Computed values

We ran DFT (r2SCAN) on the scheelite-type gadolinium orthovanadate (001) surface (t_film = 5.6 Å) and found that its E_vac − E_VBM is 7.5 eV.
We ran HSE12s on monoclinic intermetallic Au₃Ag₇ (No. 12) and found that its calculated energy gap is 0.0 eV.
When Ti2NiAl3 (P63/mmc) is calculated with DFT (r2SCAN) (remark: doubtful), the C44 is 102.3 GPa, the Poisson's ratio (Hill) is 0.196, the polycrystalline longitudinal sound velocity is 7.816 km s⁻¹, the transverse elastic wave velocity in the polycrystal is 4.805 km s⁻¹ and the Debye temperature from elastic constants is 642.6 K.
When rhombohedral AgAu₃In₄O₈ (silver gold indium oxide) (No. 166) is calculated with DFT-PBEsol, the Debye temperature from elastic constants is 269.4 K.
When the tetragonal intermetallic CaLa₄Au₅ (110) surface (No. 123) (t_film = 10.4 Å) is calculated with hybrid DFT (HSE06), the work function Φ is 2.8 eV.
When the trigonal Cd₃STe₂ (11-20) surface (No. 156) (t_film = 11.1 Å) is calculated with WC, the E_vac − E_CBM is 4.0 eV.
When a neutral La vacancy (site 1 of 4) in La4Y2O9 (Cm) (30-atom cell, from the pure elements) is calculated with DFT (r2SCAN), the energy of formation is 13.3 eV.
When Pd-site Pt in tetragonal intermetallic Y₂RhPd (No. 123) (sublattice concentration 1/8) is calculated with hybrid DFT (HSE06), the electronic DOS in a window of about ±0.4 eV centered on the Fermi energy is 0.462 states/eV per atom.
We ran SCAN+rVV10 on the monoclinic Sc₄N₂Se₃ (010) surface (No. 12) (t_film = 7.3 Å) and found that its E_vac − E_CBM is 3.3 eV.
We ran DFT-PBEsol on the (10-10) surface of YbAuSb (P63mc) (16.1 Å film) (remark: doubtful: the average over energy may be far from the value at the Fermi level itself, and can even change the other way) and found that its electronic DOS in a window of about ±0.2 eV centered on the Fermi energy is 2.565 states/eV per atom.
When neutral O at an interstitial site in trigonal TiSi₂NbC₄ (No. 156) (periodic cell with 32 atoms) is calculated with DFT-PBEsol, the electronic DOS in a window of about ±0.4 eV centered on the Fermi energy is 0.181 states/eV per atom.
We ran DFT (r2SCAN) on the tetragonal intermetallic Np₂Rh₂In (100) surface (No. 127) (t_film = 3.7 Å) and found that its specific surface energy is 1.2 J m-2.
We ran DFT-PBEsol on the (100) surface of Mn2Fe3Ni2 (C2/m) (4.9 Å film) (remark: not the ground state) and found that its average nearest-neighbor distance is 2.368 Å, its film thickness measured between the outermost atomic centers is 4.134 Å and its separation of the closest pair of atoms is 2.275 Å.
When the (010) surface of orthorhombic dirhodium trisulfide (Rh₂S₃) (No. 60) (t_film = 8.9 Å) is calculated with hybrid DFT (HSE06), the calculated minimum direct energy gap is 0.732 eV. In experiments on bulk Rh2S3 (Pbcn), the band gap is 0.8 eV (300 K, thermal activation).
When the (100) surface of tetragonal K₂PtH₄ (potassium platinum hydride) (No. 136) (t_film = 5.6 Å) is calculated with TM, the E_vac − E_CBM is 1.5 eV.
We ran DFT (r2SCAN) on the (010) surface of monoclinic AuCoS₂ (gold cobalt sulfide) (No. 13) (t_film = 16.6 Å) and found that its specific surface energy is 0.7 J m-2.